Simulation summary

formula	symmetry	case	functional	remark	result	measured
ZnGe5As2	I-42d	no spin	r²SCAN+rVV10	-	calculated lowest direct bandgap 0.18 eV	-
orthorhombic iron(II,III) oxide	#74	-	PBE+U	-	total magnetic moment per atom 0.57 μ_B/atom	Fe3O4 (magnetite): saturation moment per atom = 0.586 μB (extrapolated to 0 K)
monoclinic OsW4Ta4	#12	-	GGA-PBE	-	atomic volume 16.7 Å³/atom	-
hexagonal GaFeBaO4	#173	-	r²SCAN+U	-	largest atom-resolved magnetic moment 3.73 μ_B; saturation magnetisation μ_0M_s 0.00 T; energy gain of the FM state over the most stable alternative spin configuration -9 meV per magnetic atom	-
monoclinic Al3CrO8H4	#6	-	r²SCAN+rVV10	-	density 3.83 g cm⁻³; E_compound − E_competing phases 23 meV atom⁻¹; cohesive energy per atom 5.33 eV/atom	-
double perovskite MoNiBa2O6	-	-	r2SCAN meta-GGA	-	atomic volume 13.0 Å³/atom	volume = 13.03 Å³/atom (diffraction)
Sc2Ti2B5C	R-3m	-	r2SCAN meta-GGA	-	atomic volume 10.4 Å³/atom	-
rhombohedral Sn2Sr3NaK	#160	-	r2SCAN meta-GGA	-	formation enthalpy -0.52 eV/atom	-
L10 PtCo	#123	-	GGA-PBE	-	largest atom-resolved magnetic moment 1.94 μ_B; saturation magnetisation μ_0M_s 0.98 T; abs(P(EF)) 61 %; energy gain of the FM state over the most stable alternative spin configuration 42 meV per magnetic atom	ordered moment = 1.7 μB (for Co, on a powder), net moment = 1.2 μB/atom
orthorhombic LaTlF6	#31	-	r2SCAN meta-GGA	-	total magnetic moment per atom 0.00 μ_B/atom	-
cubic CrMg2O4	#227	-	r²SCAN+U	-	largest atom-resolved magnetic moment 1.56 μ_B; saturation magnetisation μ_0M_s 0.00 T; energy gain of the FM state over the most stable alternative spin configuration -1 meV per magnetic atom	-
orthorhombic barium hexafluorohafnate	#51	-	r²SCAN+rVV10	-	formation enthalpy -4.12 eV/atom	-
orthorhombic PtK2Cl3F	#38	-	r2SCAN meta-GGA	-	formation enthalpy -1.76 eV/atom	-
rhombohedral rubidium sesquioxide	#161	-	r2SCAN meta-GGA	-	formation enthalpy -1.02 eV/atom	Rb2O3 (I-43d): formation enthalpy = -527 kJ/mol, or -1.09 eV/atom (298.15 K)
LaP3O9	C2221	-	DD-r²SCANH with spin-orbit coupling	-	calculated band-gap energy 9.77 eV	-
K4P2O7	C2	-	r2SCAN meta-GGA	-	formation enthalpy -2.39 eV/atom	K4P2O7 (phase not stated): formation enthalpy = -3202 kJ/mol, or -2.553 eV/atom
orthorhombic Hf2MnSrO6	#31	-	r²SCAN+U	-	largest atom-resolved magnetic moment 4.29 μ_B; saturation magnetisation μ_0M_s 0.00 T; energy gain of the FM state over the most stable alternative spin configuration -8 meV per magnetic atom	-
triclinic CuSrSi2O6	#2	-	r2SCAN meta-GGA	-	total magnetic moment per atom 0.00 μ_B/atom	-
rhombohedral LuLa4S4Cl	#166	no spin	r2SCAN meta-GGA	-	density 6.15 g cm⁻³; cohesive energy per atom 5.56 eV/atom; DOS at EF 0.49 per eV per atom	-
monoclinic FeAgCsF6	#15	-	r²SCAN+U	-	density 4.42 g cm⁻³; E_compound − E_competing phases 2 meV atom⁻¹	-
double perovskite MnCoY2O6	-	-	r²SCAN+U	-	density 5.86 g cm⁻³; E_compound − E_competing phases -30 meV atom⁻¹	-
orthorhombic Co3Y	#63	-	r2SCAN meta-GGA	-	calculated band-gap energy 0.00 eV	-
tetragonal LuNa3Sb2	#122	-	HSE06 with spin-orbit coupling	-	calculated band-gap energy 1.87 eV	-
FeHfO3	Cmcm	-	r2SCAN meta-GGA	-	largest atom-resolved magnetic moment 3.33 μ_B; saturation magnetisation μ_0M_s 0.00 T; energy gain of the FM state over the most stable alternative spin configuration -33 meV per magnetic atom	-
tetragonal CsFe2P2O8	#82	-	r2SCAN meta-GGA	-	energy gain of the FM state over the most stable alternative spin configuration -8.5 meV per magnetic atom	-
tetragonal Au4Ho3Sb4	#121	-	r2SCAN meta-GGA	4f moments left out	total magnetic moment per atom 0.00 μ_B/atom	-
Ra3BaSi2O4	Pmn21	-	r2SCAN meta-GGA	-	density 6.44 g cm⁻³; cohesive energy per atom 5.01 eV/atom	-
hexagonal IrSeI	#186	-	r²SCAN+D4	-	density 8.85 g cm⁻³; E_compound − E_competing phases 116 meV atom⁻¹	-
monoclinic barium amide	#12	gap: G0W0, wavelength: 589, thickness: 500	r²SCAN with independent particles and G0W0's gap, at long wavelengths	-	static refractive index in the independent-particle approximation 1.63; long-wavelength birefringence in the independent-particle approximation 0.080	-
rhombohedral FeTiH4	#166	-	r2SCAN meta-GGA	-	largest atom-resolved magnetic moment 2.42 μ_B; saturation magnetisation μ_0M_s 0.00 T; abs(P(EF)) 0.0 %; energy gain of the FM state over the most stable alternative spin configuration -73 meV per magnetic atom	-
rhombohedral Fe4SrTlO7	#160	-	r2SCAN meta-GGA	-	atomic volume 14.8 Å³/atom	-
hexagonal Hg2Lu	#191	-	r2SCAN meta-GGA	-	formation enthalpy -0.37 eV/atom	-